revPBE gives α-Na2B4O7 (P-1) an a of 6.702 Å, a b lattice parameter of 8.906 Å, a length of lattice vector c of 10.855 Å, an angle between the b and c axes of 93.77 deg, a lattice angle β of 93.97 deg and a unit-cell parameter γ of 91.23 deg. Experimentally, Cu2ZnGeSe4 (I-4) has a = 5.607, c = 11.04 Å (powder XRD). rev-vdW-DF2 gives Cu₂ZnGeSe₄ (CZGeSe) (I-4, #82) an a of 5.637 Å and a length of lattice vector c of 11.178 Å. Experiment gives Pb5Ge3O11 (P3) a = 10.19, c = 10.624 Å (ferroelectric, trigonal P3). AM05 gives Pb₅Ge₃O₁₁ (PGO) (P3, #143) an a of 10.341 Å and a length of lattice vector c of 10.798 Å. Experiment gives Pd3Pb (Pm-3m) a = 4.02 Å (synthetic). optB88-vdW gives Pd3Pb (Pm-3m) an a of 4.110 Å. In experiments on Fe3Sn2 (R-3m), a = 5.344, c = 19.845 Å (rhombohedral). AM05 predicts that kagome Fe₃Sn₂ (R-3m, #166) has an a of 5.239 Å and a length of lattice vector c of 19.400 Å. r²SCANh gives KSb₅S₈ (Pc, #7) an a of 8.352 Å, a b lattice parameter of 19.757 Å, a length of lattice vector c of 12.371 Å and a lattice angle β of 131.56 deg. As measured, GaSb (F-43m) has a = 6.094 Å (cubic, 298 K). vdW-DF3-opt2 gives zinc-blende GaSb (F-43m) an a of 6.168 Å. In the lab, GeS2 (Fdd2) shows a = 11.66, b = 22.34, c = 6.86 Å (diffraction, on the paper's own axes). DFT (PBE) predicts that orthorhombic germanium disulphide (Fdd2, #43) (remark: it relaxed far from the starting structure) has an a of 11.049 Å, a b lattice parameter of 23.042 Å and a length of lattice vector c of 8.403 Å. Measurements on Cs2HgCl4 (Pnma) find a = 9.814, b = 7.602, c = 13.42 Å (295 K, diffraction, on the paper's own axes). SCAN predicts that Cs₂HgCl₄ (caesium tetrachloromercurate) (Pnma, #62) has an a of 9.876 Å, a b lattice parameter of 7.477 Å and a length of lattice vector c of 13.514 Å. DFT (PBE) predicts that Ce7Ni3 (P63mc) has an a of 9.561 Å and a length of lattice vector c of 5.988 Å. Experimentally, ScCl3 (R-3) has a = 6.38, c = 17.79 Å (hexagonal). vdW-DF-cx predicts that ScCl₃ (scandium trichloride) (R-3, #148) has an a of 6.342 Å and a length of lattice vector c of 18.009 Å. As measured, GdSi (Pnma) has a = 7.973, b = 3.858, c = 5.753 Å (diffraction, on the paper's own axes). DFT (r2SCAN) gives GdSi (gadolinium monosilicide) (Pnma, #62) an a of 7.962 Å, a b lattice parameter of 3.872 Å and a length of lattice vector c of 5.786 Å. Experiment gives Mn2SiO4 (Pnma) a = 10.6, b = 6.258, c = 4.903 Å (diffraction, on the paper's own axes). r²SCAN+U predicts that alpha-dimanganese silicate has an a of 10.587 Å, a b lattice parameter of 6.272 Å and a length of lattice vector c of 4.903 Å. Measurements on CuAlS2 (I-42d) find a = 5.31, c = 10.42 Å (chalcopyrite). DFT (r2SCAN) predicts that chalcopyrite CuAlS2 (I-42d) has an a of 5.295 Å and a length of lattice vector c of 10.485 Å. In experiments on BaTm2ZnO5 (Pnma), a = 12.258, b = 5.684, c = 7.01 Å (diffraction, on the paper's own axes). r²SCAN+D3 predicts that BaTm₂ZnO₅ (Pnma, #62) has an a of 12.130 Å, a b lattice parameter of 5.624 Å and a length of lattice vector c of 6.940 Å. DFT (r2SCAN) gives TaPt₃ (P2₁/m, #11) an a of 4.893 Å, a b lattice parameter of 5.564 Å, a length of lattice vector c of 9.324 Å and a lattice angle β of 100.59 deg.